DFT results

## hafnium copper arsenide Hf₃Cu₄As₂ in P6̄2m
PET-OMAD-S (machine-learned potential) results
average volume per atom: 15.1 Å³ per atom

## molybdenum tungsten sulfide Mo₃WS₈ in Imm2, +2% biaxial strain in the (010) plane
r2SCAN+D3(BJ) results
average volume per atom: 18.5 Å³ per atom

## hafnium niobium oxide Hf₂NbO₆ in P3̄m1, +0.75% uniaxial strain along [1-100]
PET-OMAD-S (machine-learned potential) results
average volume per atom: 10.4 Å³ per atom

## copper(I) tetrabromoaluminate (CuAlBr₄) in Cmmm
PET-OMAD-S+D3(BJ) (machine-learned potential) results
average volume per atom: 22.8 Å³ per atom
experimental value: CuAlBr4 (P-42c): volume 29.04 Å³/atom (293 K, diffraction)

## tantalum pentoxide (Ta₂O₅) in Cmmm, -0.8% biaxial strain in the (001) plane
MACE-MPA-0+D3(BJ) (machine-learned potential) results
average volume per atom: 13.8 Å³ per atom
experimental value: unstrained Ta2O5 (Pmmm): volume 12.73 Å³/atom (diffraction)

## LaCuAl3 in I4mm
rev-vdW-DF2 results
average volume per atom: 19.6 Å³ per atom

## europium(II) hydride (EuH₂) in Pnma, +0.75% biaxial strain in the (001) plane
SevenNet-l3i5+D3(BJ) (machine-learned potential) results
average volume per atom: 13.0 Å³ per atom
experimental value: unstrained EuH2 (Pnma): volume 14.20 Å³/atom (diffraction)

## rutile tin dioxide in P4₂/mnm, at 4.5 GPa
PBEsol+U results
average volume per atom: 11.9 Å³ per atom
experimental value: SnO2 (P42/mnm) at ambient pressure: volume 11.91 Å³/atom (diffraction)

## 3C-silicon carbide, +2.4% uniaxial strain along [110]
PBEsol results
average volume per atom: 10.6 Å³ per atom
experimental value: unstrained SiC (F-43m): volume 10.35 Å³/atom (diffraction)

## BiGaSe₂Te in P3m1
rev-vdW-DF2 results
average volume per atom: 27.1 Å³ per atom

## barium hafnium lead oxide Ba₂HfPbO₆ in P4/mmm, +3% biaxial strain in the (001) plane
PET-MAD-S 1.6+D3(BJ) (machine-learned potential) results
average volume per atom: 15.7 Å³ per atom

## tungsten silicide W₂Si in Ibam
PBE results
average volume per atom: 14.7 Å³ per atom